{"formula": "Cs₂Pb₂O₃", "sg": "I2₁3", "xc": "HSE06", "calculated band gap Eg [eV]": 2.51}
{"formula": "cubic FeS₂", "xc": "r2SCAN", "atomic volume [Å³ per atom]": 13.1, "measured": "volume 13.24 Å³/atom (diffraction)"}
{"formula": "PbHgO₃", "sg": "R3̄c", "xc": "r2SCAN", "spectral bandwidth of optical hyperbolicity [eV]": 0.00, "CIELAB chroma C*ab": 1, "CIE L*": 53, "CIELAB red–green component": 1, "CIE 1976 colour parameter b*": -1, "fraction of incident solar radiation absorbed by a flat surface [%]": 78}
{"formula": "InOBr", "sg": "Pmmn", "xc": "HSE06", "calculated band gap Eg [eV]": 3.32}